ZrNbN (P3m1) by MACE-MPA-0 (machine-learned potential) (remark: without LO-TO splitting) → maximum zone-center phonon frequency (no LO-TO splitting) 466 cm⁻¹
tetragonal indium gallium nitride (InGaN2) (P-4m2) by DFT-PBEsol (remark: without LO-TO splitting) → maximum zone-center phonon frequency (no LO-TO splitting) 611 cm⁻¹
tetragonal hafnium niobium carbide (HfNbC2) (P4/mmm) by DFT-r2SCAN (remark: without LO-TO splitting) → maximum zone-center phonon frequency (no LO-TO splitting) 618 cm⁻¹
rutile germanium oxide (P4_2/mnm), -3.6% biaxial strain in the (001) plane, other dimensions held by CHGNet 0.3.0 (machine-learned potential) (remark: without LO-TO splitting) → maximum zone-center phonon frequency (no LO-TO splitting) 845 cm⁻¹; vs expt.: unstrained GeO2 (rutile, P42/mnm): highest zone-centre phonon 870 cm⁻¹ (single crystal, nonpolarized backscattering Raman)
trigonal Ag-Cu-Sn compound AgCuSn2 (P-3m1) by SevenNet-0 (machine-learned potential) (remark: without LO-TO splitting) → maximum zone-center phonon frequency (no LO-TO splitting) 170 cm⁻¹
orthorhombic InCl (indium monochloride) (Cmcm) by DFT-PBEsol (remark: without LO-TO splitting) → maximum zone-center phonon frequency (no LO-TO splitting) 132 cm⁻¹
CsCl-type InRh (Pm-3m) by DFT-PBE (remark: without LO-TO splitting) → maximum zone-center phonon frequency (no LO-TO splitting) 166 cm⁻¹
ceria (CeO2) (Fm-3m), -2% biaxial strain in the (001) plane by DFT-PBEsol (remark: without LO-TO splitting) → maximum zone-center phonon frequency (no LO-TO splitting) 470 cm⁻¹; vs expt.: unstrained CeO2 (cubic fluorite, Fm-3m): highest zone-centre phonon 464 cm⁻¹ (ceramic, 300 K, Raman scattering)
TaAl (P4/mmm) by DFT (LDA) (remark: without LO-TO splitting) → maximum zone-center phonon frequency (no LO-TO splitting) 307 cm⁻¹
hexagonal-diamond germanium (P6_3/mmc) by PET-OMAD-S (machine-learned potential) (remark: without LO-TO splitting) → maximum zone-center phonon frequency (no LO-TO splitting) 285 cm⁻¹; vs expt.: highest zone-centre phonon 299 cm⁻¹ (4-layer polytype, powder, Raman)
YAlN2 (P3m1) by DFT-PBEsol (remark: without LO-TO splitting) → maximum zone-center phonon frequency (no LO-TO splitting) 705 cm⁻¹
tetragonal barium dioxide by SevenNet-0 (machine-learned potential) (remark: without LO-TO splitting) → maximum zone-center phonon frequency (no LO-TO splitting) 864 cm⁻¹; vs expt.: highest zone-centre phonon 843 cm⁻¹ (powder, Raman)
fluorite-type Ga2Au, +1.2% uniaxial strain along [001] by DFT-r2SCAN (remark: without LO-TO splitting) → maximum zone-center phonon frequency (no LO-TO splitting) 151 cm⁻¹
tetragonal NbTi2CN2 (I4/mmm) by PET-OMat-S (machine-learned potential) (remark: without LO-TO splitting) → maximum zone-center phonon frequency (no LO-TO splitting) 616 cm⁻¹
monoclinic B2NP (Cm) by PBE+D3(BJ) (remark: without LO-TO splitting) → maximum zone-center phonon frequency (no LO-TO splitting) 1059 cm⁻¹
rhombohedral zirconium vanadium nitride (ZrVN2) (R-3m) by DFT-PBEsol (remark: without LO-TO splitting) → maximum zone-center phonon frequency (no LO-TO splitting) 577 cm⁻¹
FeSi-type osmium monosilicide by DFT-PBEsol (remark: without LO-TO splitting) → maximum zone-center phonon frequency (no LO-TO splitting) 477 cm⁻¹
PdTe2 (P-3m1) by DFT-PBEsol (remark: without LO-TO splitting) → maximum zone-center phonon frequency (no LO-TO splitting) 184 cm⁻¹
iron pyrite (FeS2) by DFT-PBEsol (remark: without LO-TO splitting) → maximum zone-center phonon frequency (no LO-TO splitting) 442 cm⁻¹; vs expt.: highest zone-centre phonon 430 cm⁻¹ (pyrite, cubic, single crystal, 300 K, micro-Raman)
cubic YP (yttrium monophosphide) (Fm-3m) by DFT-PBEsol (remark: without LO-TO splitting) → maximum zone-center phonon frequency (no LO-TO splitting) 256 cm⁻¹
cubic strontium difluoride, at 3 GPa by PET-OMAD-S (machine-learned potential) (remark: without LO-TO splitting) → maximum zone-center phonon frequency (no LO-TO splitting) 298 cm⁻¹; vs expt.: SrF2 (fluorite, Fm-3m) at ambient pressure: highest zone-centre phonon 383 cm⁻¹ (300 K)
L12 ScPt3 (Pm-3m), +4.5% uniaxial strain along [001] by DFT-PBEsol (remark: without LO-TO splitting) → maximum zone-center phonon frequency (no LO-TO splitting) 231 cm⁻¹
NiAs-type scandium monotelluride, +2.4% uniaxial strain along [0001], other dimensions held by DFT-PBEsol (remark: without LO-TO splitting) → maximum zone-center phonon frequency (no LO-TO splitting) 218 cm⁻¹
B1 lead sulphide by DFT-PBEsol (remark: without LO-TO splitting) → maximum zone-center phonon frequency (no LO-TO splitting) 74 cm⁻¹; vs expt.: highest zone-centre phonon 65.04 cm⁻¹ (300 K, zone-centre TO phonon)